First-principles data

Compound & Symmetry & Case & Functional & Remark & Result & observed \\
\hline
Ta$_{3}$Nb$_{4}$VN$_{8}$ & Cm & (001) plane strained biaxially by +1.2% & SevenNet-l3i5 (machine-learned potential) & - & E$_{strain}$ 5.816 meV atom⁻¹; mean in-plane stress (negative in compression) 7.036 GPa & - \\
Li$_{2}$NbSe$_{2}$ & P$\bar{4}$m2 & (001) plane strained biaxially by +1.6% & BLYP & - & volume per atom 22 Å³/atom & - \\
Y$_{3}$TaO$_{7}$ & C222$_{1}$ & - & PBEsol & - & unit cell dimension a 7.459 Å; b lattice parameter 10.44 Å; lattice constant c 7.398 Å; density ρ 6.455 g cm⁻³; mean nearest-neighbor separation 2.087 Å; shortest Y–X distance (X in the first shell) 2.195 Å & a = 7.424, b = 10.476, c = 7.452 Å (diffraction, on the paper's own axes) \\
cubic Sr2VReS6 & #225 & - & PBEsol & - & density ρ 5.001 g cm⁻³; mean nearest-neighbor separation 2.511 Å; unit cell dimension a 9.296 Å; average of the 2 shortest interatomic distances from the S site 2.324 Å & - \\
In$_{2}$Ga$_{2}$SSe$_{3}$ & P3m1 & (0001) plane strained biaxially by +1% & MACE-MPA-0+D3(BJ) (machine-learned potential) & - & volume per atom 27 Å³/atom & - \\
Sc$_{2}$ZnSn & P4/mmm & cell parameters taken from Sc$_{2}$ZnPb & PBEsol & - & lowest Γ-point phonon frequency excluding acoustic modes (imaginary reported as negative) 99.35 cm-1 & - \\
SbFeO2F2 & C2/c & at 8 GPa & PBEsol & - & volume per atom 12 Å³/atom & SbFeO2F2 (C2/c) at ambient pressure: volume = 13.15 Å³/atom (293 K, diffraction) \\
Sn$_{2}$BiNbO$_{6}$ & - & free-standing 2D crystal, under an in-plane biaxial strain of +1.6% & HSE06 & - & computed E$_{g}$ (direct) 3.830 eV & - \\
ordered Zn$_{0.25}$Cd$_{0.75}$O & P$\bar{4}$3m & uniaxial [001] strain of +2.25% & PBEsol+D3 & - & E$_{strain}$ 0.345 meV atom⁻¹; uniaxial stress σ (positive in tension) 0.464 GPa & - \\
LiBiSe$_{3}$ & R$\bar{3}$c & - & HSE06+D3(BJ)-ATM & - & computed energy gap 0.0 eV & - \\
BaSnO$_{3}$ & Imma & uniaxial [001] strain of +1.6% & PET-MAD-S 1.6+D3(BJ) (machine-learned potential) & doubtful & volume per atom 14 Å³/atom & unstrained BaSnO3 (Pm-3m): volume = 13.87 Å³/atom (diffraction) \\
Pd$_{4}$SnN$_{4}$ & P$\bar{4}$3m & - & r2SCAN & doubtful: it includes the strain energy of another functional's geometry & enthalpy of formation 1.0 eV atom⁻¹ & - \\
4H-SiC & P63mc & +2.4% uniaxial strain along [1-100], other dimensions held & GFN1-xTB (tight binding) & - & computed E$_{g}$ (direct) 3.078 eV & unstrained SiC (3C, F-43m): smallest direct gap = 6.0 eV (298 K) \\
Zn4S3O & P3m1 & +2% biaxial strain in the (0001) plane, other dimensions held & HSE06 & - & computed energy gap 2.1 eV & - \\
AuInSe2 & I4/mcm & - & PET-OMAD-S (machine-learned potential) & without LO-TO splitting & highest-frequency Γ mode without LO–TO splitting 232 cm-1 & - \\
BiSbO$_{4}$ & Cmmm & - & MACE-MPA-0 (machine-learned potential) & - & VRH shear modulus G 56.98 GPa; isotropic Young's modulus in the Voigt–Reuss–Hill (VRH) scheme 151.2 GPa; ν$_{VRH}$ 0.326; polycrystalline P-wave velocity 5.461 km s⁻¹; aggregate shear-wave velocity V$_{S}$ 2.773 km s⁻¹; Debye temperature from elastic constants 377.4 K & - \\
Ti$_{3}$SiO$_{8}$ & C2/m & (001) plane strained biaxially by +1% & PBEsol & - & E$_{strain}$ 2.024 meV atom⁻¹; mean in-plane stress (negative in compression) 3.579 GPa & - \\
TaSnSi & P3$_{2}$12 & - & PET-OMat-S (machine-learned potential) & - & volume per atom 18 Å³/atom & - \\
Sn$_{4}$PbSTe$_{4}$ & R3m & - & SevenNet-0 (machine-learned potential) & without LO-TO splitting & highest-frequency Γ mode without LO–TO splitting 169 cm-1 & - \\
InGa2P3 & Imm2 & - & PBEsol & - & enthalpy of formation -0.3 eV atom⁻¹ & - \\
GeP & - & free-standing 2D crystal, under an in-plane biaxial strain of -1.2% & HSE06@PBE & - & ionization potential 5.9 eV & - \\
TaRuS$_{4}$ & P2$_{1}$/c & at a pressure of 5 GPa & PBEsol & - & density of states N(E) averaged over approximately E$_{F}$ ± 0.4 eV 0.464 states/eV per atom & - \\
W$_{2}$MoS$_{3}$Se$_{3}$ & Cm & (001) plane strained biaxially by +1.5% & optB88-vdW & - & E$_{strain}$ 6.553 meV atom⁻¹; mean in-plane stress (negative in compression) 3.437 GPa & - \\
Co2FeAl & Fm-3m & +1.5% uniaxial strain along [001] & EAM (force field) & - & volume per atom 12 Å³/atom & - \\